Within DFT (r2SCAN), Ta₃Os₂(112) surface [I4/mmm, no. 139] is found to have an E_surf of 2.64 J/m^2.
Measurements on YbAu3 (Pmmn) find a volume of 18.70 Å³/atom (diffraction). Within DFT-PBEsol, YbAu3 [Pmmn] is found to have a V/N of 18.9 Å3/atom.
Within r2SCAN+rVV10, GaAl₂N₃ [Cmc2₁, no. 36] is found to have a bulk modulus K of 209 GPa.
Within r2SCAN+rVV10, MgGa2SnAs4 [I-4] is found to have a modulus of rigidity of 34 GPa and an elastic modulus of 86 GPa.
The (111) surface of Zr4Ir2N [Fd-3m] was studied in DFT (r2SCAN) (remark: on the Zr3N side of (111), O nearest to Zr, H to N), where its activation barrier E_a for H₂O(ads) dissociation calculated with the r2SCAN functional equals 0.03 eV and its TS energy for H₂O bond scission calculated with the r2SCAN meta-GGA equals -0.926 eV.
As measured, FeGaO3 (orthorhombic Pc2_1n, Pna21) has a saturation moment per atom of 0.09 μB (ceramic, 5 K, vibrating sample magnetometry). Within hybrid DFT (HSE06), FeGaO₃ (gallium ferrite) [R3̄, no. 148] is found to have a net magnetization of 0.00 μ_B/atom.
Within r2SCAN+rVV10, Mn2TeO6 [P42/mnm] is found to have a modulus of rigidity of 76 GPa and an elastic modulus of 201 GPa.
Within DFT (r2SCAN), Fe5Pt4 [I4/mmm] is found to have a mass density of 14.23 g/cm^3, an E_hull (compound itself excluded from the hull) of 17 meV/atom, a cohesive energy (E_coh) of 5.41 eV atom⁻¹ and a N(E_F) of 0.57 per eV per atom.